Ta-Nb-Al compound TaNbAl₆ in C2/m by DFT (PBEsol) → density of states within about 0.4 eV of the Fermi energy 0.171 states/eV per atom
NiAs-type PdSb, (112̄0)-oriented surface, 4.1 Å thick by revPBE (remark: doubtful: it includes the strain energy of another functional's geometry) → E_surf 0.55 J/m²
lanthanum silver antimonide LaAgSb₂ in P4/nmm, V_La⁰, 32-atom supercell by DFT (PBEsol) → density of states within about 0.4 eV of the Fermi energy 0.440 states/eV per atom
gadolinium antimonide GdSb, (001)-oriented slab, roughly 9 Å in thickness, outermost Gd sites occupied by La by DFT (LDA) → maximum local spin moment 6.778 μB
Ni2TlS2 in I4/mmm, (100) surface, 3.7 Å film by DFT (PBEsol) → ⟨d_NN⟩ 2.276 Å, height difference between the highest and lowest nuclei in the film 2.073 Å, minimum interatomic distance 2.070 Å
lead iodide PbI₂ in P6₃mc, isolated sheet, 2 layers thick by RPBE+D3 → ionization energy 5.94 eV
iron cobalt arsenide FeCoAs₂ in Pmn2₁, (010)-oriented surface, 5.2 Å thick by DFT (PBE) (remark: doubtful: it includes the strain energy of another functional's geometry) → E_surf 1.44 J/m²
L10 FeNi in P4/mmm, (110)-oriented surface, 7.1 Å thick by DFT (PBEsol) → magnetic moment per atom 1.74 Bohr magnetons per atom
orthorhombic Bi₂Se₃ in Pnma, (100)-oriented surface, 17.5 Å thick by DFT (r2SCAN) → conduction band minimum below the vacuum level 4.36 eV
fcc Ir, Cᵢ⁰, 27-atom supercell, elemental reference states by PET-OMat-S (machine-learned potential) → ΔE_f 2.26 eV
double perovskite WCa₃O₆ by WC (remark: doubtful: it includes the strain energy of another functional's geometry) → formation enthalpy -2.89 eV atom⁻¹; vs observed: formation enthalpy = -2930 kJ/mol (298 K, thermochemical tables)
SnZr₂SiO₈ in I4̄m2, Al_Si, 1 out of 4 by PET-OMat-S (machine-learned potential) → substitution energy 1.60 eV
Co-Ag compound CoAg in R3̄m, (112̄0)-oriented surface, 8.1 Å thick by revPBE (remark: doubtful: it includes the strain energy of another functional's geometry) → E_surf 1.13 J/m²
TaMnFe4 in P63mc, Hf substituting for Ta, 16.7% Hf by DFT (PBEsol) → a-axis length 4.668 Å, c-axis lattice parameter 7.585 Å, average distance from the impurity site to the 16 nearest atoms 2.780 Å, relative variation of the volume per atom 0.662 %
AlBN₂ in P3m1, (112̄0)-oriented surface, 4.3 Å thick by hybrid DFT (HSE06) → ionization energy 5.66 eV
barium tin sulfide BaSnS₂ in P2₁/c, (010)-oriented surface, 18.1 Å thick by HSE06@PBE → ionization energy 4.29 eV
gallium aluminum arsenide Ga₅AlAs₆ in P3m1, Ga_As⁰ (site 2 of 6), 36-atom supercell, elemental reference states by DFT (PBE) (remark: doubtful) → ΔE_f 2.14 eV
manganese telluride MnTe₂ in Fd3̄m, (001)-oriented surface, 10.9 Å thick by DFT (PBE) (remark: doubtful) → density of states within about 0.2 eV of the Fermi energy 0.361 states/eV per atom
SnCSi₆ in P4̄2m, Cuᵢ⁰, 32-atom supercell, elemental reference states by PBE+rVV10L (remark: doubtful: it includes the strain energy of another functional's geometry) → ΔE_f 0.06 eV
Al2InGa3As2N4 in P1 by AM05 (remark: doubtful) → directional harmonic mean hole mass ⟨1/m_h*⟩⁻¹ 0.288 mₑ
sodium yttrium sulfide NaYS₂ in R3̄m, (112̄0)-oriented surface, 5.9 Å thick by HSE06@PBE → ionization energy 5.19 eV
Ag in Fm-3m, (110) surface, 10.0 Å film by DFT (PBEsol) → E_surf 1.19 J/m²; vs observed: Ag (Fm-3m): mean surface energy = 1.14 J/m² (crystal-vapour)
rock-salt LaP in Fm3̄m, (001)-oriented surface, 12.1 Å thick by DFT (PBEsol) → work function 3.51 eV
niobium molybdenum selenide NbMoSe₄ in Cm, isolated sheet, 2 layers thick by r2SCAN+rVV10 → work function 5.73 eV